Calculated properties

1. CuHg2AlTe4 (space group I-4): r²SCAN calculated band gap 0.4 eV
2. orthorhombic MgAl2SiN4 (space group No. 31): HSE calculated band gap 5.7 eV
3. monoclinic ZnZrNb2O8 (space group No. 3): HSE calculated band gap 4.8 eV
4. Ac2AsTe (space group Pmmn): r²SCAN+rVV10 calculated band gap 0.0 eV
5. cubic Sc2GeSe4 (space group No. 227): HSE calculated band gap 1.3 eV
6. cubic Ti3TaN (space group No. 221): r²SCAN+rVV10 calculated band gap 0.0 eV
7. rhombohedral Pt15Sc16RhO56 (space group No. 166): HSE calculated band gap 1.7 eV
8. Sr2Cr3As2O2 (space group I4/mmm): HSE calculated band gap 0.0 eV
9. tetragonal CsNa3Li12Si4O16 (space group No. 87): r²SCAN calculated band gap 5.6 eV
10. CsLaCdSe3 (space group Cmcm): r²SCAN+rVV10 calculated band gap 2.6 eV
11. rhombohedral SmMo6S8 (space group No. 148): r²SCAN (remark: 4f levels left out) calculated band gap 0.0 eV; vs experimental value: band gap = 0 eV (Chevrel phase, a metal, no gap)
12. rhombohedral ZnInAsTe (space group No. 160): HSE06+D3 calculated band gap 1.1 eV
13. double perovskite Sr2NiTeO6 (space group No. 12): HSE calculated band gap 4.0 eV; vs experimental value: band gap = 3.71 eV (powder, 298 K, diffuse reflectance)
14. orthorhombic Mg2CdZn2Se5 (space group No. 44): DD-r²SCANH with spin-orbit coupling calculated band gap 3.0 eV
15. orthorhombic Cd4TeSe3 (space group No. 25): DD-r²SCANH with spin-orbit coupling calculated band gap 1.5 eV
16. monoclinic Dy2MgTiO6 (space group No. 14): HSE (remark: 4f levels left out) calculated band gap 5.0 eV
17. monoclinic Pb2SiO6 (space group No. 15): r²SCAN calculated band gap 0.5 eV
18. spinel zinc ferrite (space group No. 227): r²SCAN+U calculated band gap 1.9 eV; vs experimental value: band gap = 1.96 eV
19. orthorhombic inverse perovskite Ca3GeO (space group No. 62), start: r²SCAN: GW (G0W0 from r²SCAN) calculated band gap 1.0 eV; vs experimental value: Ca3GeO (Imma): band gap = 0.8 eV (powder, diffuse reflectance)
20. sinhalite (MgAlBO4): DD-RSH-CAM calculated band gap 10.6 eV
21. Ti7NbS24 (space group Cm): HSE calculated band gap 0.4 eV
22. tetragonal AgIn16Ga15Sb32 (space group No. 119): HSE calculated band gap 0.0 eV
23. tetragonal SrTe2 (space group No. 140): HSE calculated band gap 0.8 eV
24. orthorhombic PdGeSb (space group No. 61): r²SCAN+rVV10 calculated band gap 0.0 eV
25. trigonal Ca2MgO3 (space group No. 164): HSE calculated band gap 5.7 eV
26. tetragonal AgZnInTe3 (space group No. 122): r²SCAN+rVV10 calculated band gap 0.8 eV
27. orthorhombic CsLuHgTe3 (space group No. 63): HSE calculated band gap 1.7 eV
28. Ge2Te3 (space group P-1): DD-r²SCANH with spin-orbit coupling calculated band gap 1.4 eV
29. triclinic CaGe2O5: DD-r²SCANH with spin-orbit coupling calculated band gap 6.1 eV
30. orthorhombic lanthanum tritelluride (space group No. 63), no spin: r²SCAN+rVV10 calculated band gap 0.0 eV; vs experimental value: LaTe3 (Cmcm): band gap = 0 eV (a metal, no gap)
31. tetragonal HgZn3Te4 (space group No. 121): r²SCAN calculated band gap 1.1 eV
32. rhombohedral BiAlO3 (space group R3c): G0W0 with spin-orbit coupling calculated band gap 3.9 eV